Crystal & Space group & System & measured & Method & Remark & Result \\
\hline
LiPbAlP2 & Pmmm & on the lattice of LiPbAlAs2 & - & LDA & - & theoretical band gap E$_{g}$ 0.00 eV \\
half-Heusler lithium zinc nitride & - & -0.8% biaxial strain in the (110) plane & unstrained LiZnN (F-43m): band gap = 1.91 eV (at an unstated temperature) & GW (G₀W₀@PBE) & - & theoretical min. direct gap 1.488 eV \\
Ta$_{3}$Ni$_{2}$Al$_{4}$ intermetallic & C222 & - & - & SevenNet-l3i5 (machine-learned potential) & - & lowest zone-center optical phonon frequency (negative if imaginary) -64.05 cm⁻¹ \\
BiSbTe3 & R3m & -2.25% biaxial strain in the (0001) plane, other dimensions held & - & PBE+D3(BJ) & - & lowest zone-center optical phonon frequency (negative if imaginary) 50.06 cm⁻¹ \\
Au$_{4}$PbSiP$_{2}$Sb$_{2}$ & Amm2 & - & - & rSCAN & - & theoretical band gap E$_{g}$ 0.00 eV \\
Al2PAs & R3m & -1% uniaxial strain along [1-100] & - & PET-OMat-S (machine-learned potential) & - & strain-induced change in total energy 0.799 meV/atom; stress along the uniaxial loading direction (positive for tension) -1.140 GPa \\
Lu2TiAlO6 & I4/m & - & - & GGA-PBEsol & - & DOS within ~0.2 eV of E$_{F}$ 0.514 states/eV per atom; spin polarization around the Fermi energy 90.88 %; largest atomic spin magnetic moment 0.603 μ_B \\
GeSi$_{2}$N$_{4}$ & P2$_{1}$/m & -2.4% biaxial strain in the (001) plane & - & GGA-PBEsol & - & lattice parameter a 7.579 Å; unit cell dimension b 2.904 Å; lattice constant c 7.874 Å; ρ$_{calc}$ 4.036 g/cc; average nearest-neighbour interatomic distance 1.741 Å; minimum first-shell coordination distance d$_{min}$ of Si 1.725 Å \\
Zr3C & P6322 & - & - & GGA-PBEsol & - & volume per atom 18.5 Å³ per atom \\
As4Se4BrClI2 & - & sheet & - & GGA-PBE & doubtful: the k-points may have missed a band edge, or a crossing of bands & EA 4.05 eV \\
indium gallium arsenide In$_{2}$GaAs$_{3}$ & I$\bar{4}$m2 & - & - & PBE+D3 & - & volume per atom 26.9 Å³ per atom \\
TaMnRuAl & F-43m & -0.5% biaxial strain in the (001) plane & - & vdW-DF-cx & - & DOS within ~0.2 eV of E$_{F}$ 0.852 states/eV per atom; average Fermi velocity 2.268 10⁵ m/s; spin polarization around the Fermi energy -74.80 %; largest atomic spin magnetic moment 0.866 μ_B; strain-induced change in total energy 0.838 meV/atom; average in-plane stress (tensile positive) -1.880 GPa \\
γ′-WCo$_{3}$ & - & - & - & PET-OMat-S (machine-learned potential) & - & G$_{H}$ 128.4 GPa; Young's modulus E in the Hill approximation 329.8 GPa; stiffness matrix element C11 374.6 GPa; stiffness matrix element C12 195.4 GPa; stiffness matrix element C44 163.4 GPa; Hill-averaged Poisson ratio 0.285 \\
Ta5TiN3 & Cm & - & - & RPBE & - & theoretical band gap E$_{g}$ 0.00 eV \\
vanadium chloride VCl & Fm$\bar{3}$m & - & - & PET-OMat-S (machine-learned potential) & not the ground state & volume per atom 18.4 Å³ per atom \\
Cu$_{3}$Sn intermetallic & P$\bar{6}$m2 & - & Cu3Sn (Cmcm): volume = 14.29 Å³/atom (293 K, diffraction) & LDA & - & volume per atom 14.5 Å³ per atom \\
indium gallium oxide InGaO$_{3}$ & Cm & -1.6% uniaxial strain along [001] & - & GGA-PBEsol & - & lattice parameter a 12.36 Å; unit cell dimension b 3.183 Å; lattice constant c 6.320 Å; ρ$_{calc}$ 6.450 g/cc; average nearest-neighbour interatomic distance 1.951 Å; minimum first-shell coordination distance d$_{min}$ of O 1.879 Å \\
silver lithium sulfide AgLiS & Pnma & - & - & PET-OMAD-S (machine-learned potential) & - & K$_{0}$ 22 GPa \\
lead titanium hafnium oxide Pb$_{2}$TiHfO$_{6}$ & Pmm2 & - & - & LDA & - & volume per atom 13.0 Å³ per atom \\
ordered Ta$_{0.5}$Nb$_{0.5}$C & P$\bar{6}$ & - & - & MACE-MPA-0 (machine-learned potential) & - & volume per atom 12.5 Å³ per atom \\
hafnium tungsten oxide HfWO$_{5}$ & I4mm & - & - & GGA-PBEsol & - & theoretical min. direct gap 1.526 eV \\
rutile (titanium dioxide) & - & -3% biaxial strain in the (100) plane & unstrained TiO2 (P42/mnm): volume = 10.41 Å³/atom (diffraction) & rigid-ion Morse (force field) & - & volume per atom 10.1 Å³ per atom \\
AlB3N4 & Pmm2 & at 2 GPa & - & HSE06@PBE & - & theoretical band gap E$_{g}$ 3.66 eV \\
antimony trisulfide (Sb$_{2}$S$_{3}$) & - & freestanding sheet & - & SCAN & - & EA 5.20 eV \\